Computed values

| Compound | Space group | System | Method | Remark | Result | experiment |
|---|---|---|---|---|---|---|
| ThCr2Si2-type SrCo2P2 | I4/mmm | (101) surface, 3.5 Å film | LDA | - | largest local spin magnetic moment μ_spin 0.558 μ_B | - |
| monoclinic ordered Ga₀.₈₇₅Al₀.₁₂₅Sb₀.₃₇₅As₀.₆₂₅ | Pm, monoclinic | - | HSE06@PBE | - | theoretical electronic band gap 0.81 eV | - |
| monoclinic In₄GaAlAsP₅ | Cm, monoclinic | - | PBEsol | doubtful: it includes the strain energy of another functional's geometry | E_form -0.27 eV per atom | - |
| monoclinic TiW₃Ge₈ | Pm, monoclinic | - | PBEsol | - | electronic DOS in a window of about ±0.4 eV centered on the Fermi energy 0.330 states/eV per atom | - |
| GaB2As3 | P3m1 | C substituting for B (site 1 of 2), 1 in 8 | PBEsol | - | substitution energy 2.71 eV | - |
| Laves phase CsBi₂ | - | neutral Vac_{Cs}, 24-atom cell, Cs-rich | r2SCAN+D3(BJ) | doubtful: it includes the strain energy of another functional's geometry | formation energy 2.22 eV | - |
| rhombohedral KO₃Br | R3m, rhombohedral | - | PET-OMat-S (machine-learned potential) | - | average volume per atom 18.9 A^3/atom | volume 16.95 Å³/atom (diffraction) |
| hexagonal NbWS₄ | P6̄m2, hexagonal | neutral Vac_{W}, 24-atom cell | optB88-vdW | - | electronic DOS in a window of about ±0.4 eV centered on the Fermi energy 0.681 states/eV per atom | - |
| trigonal ZrSSe | P3m1, trigonal | sheet, 2 layers | rev-vdW-DF2 | - | conduction-band effective mass 0.42 mₑ | - |
| MoPt2-type VPt₂(010) | - | 7.6 Å film | SevenNet-l3i5 (machine-learned potential) | - | surface energy 1.99 J m⁻² | - |
| Pb6SeTe5 | P-3m1 | Sb substituting for Pb (site 3 of 3), 1 in 18 | HSE06 | doubtful | net μ_spin per cell 0.491 μ_B; largest local spin magnetic moment μ_spin 0.026 μ_B | - |
| monoclinic In₂Al₅ | C2/m, monoclinic | - | LDA | - | lattice parameter along the a axis 8.942 Å; lattice constant b 2.964 Å; c-axis lattice parameter 9.969 Å; ρ_calc 4.600 g/cm³; average nearest-neighbour interatomic distance 2.778 Å; angle between the a and c axes of the conventional cell 95.14 degrees | - |
| HfRu | - | (110) film, about 9 Å thick, with Zr for the outermost Hf | MS2 | - | workfunction 4.36 eV | - |
| 6R-CaSi2 | R-3m | La substituting for Ca, 1 in 8 | SCAN | doubtful: it includes the strain energy of another functional's geometry | substitution energy -0.27 eV | - |
| Ga5As2Sb3 | Imm2 | (100) surface, 8.4 Å film | HSEsol | - | theoretical electronic band gap 1.32 eV | - |
| orthorhombic PdNiSi₂ | Pmn2₁, orthorhombic | - | PBEsol | without LO-TO splitting | top zone-centre optical mode 435 cm^-1 | - |